Benchmark for C2H4Cl2Pt (P-1)

Volume: calculated: r2SCAN+rVV10 13.34 Å³/atom | measured: 14.11 Å³/atom (293 K, diffraction)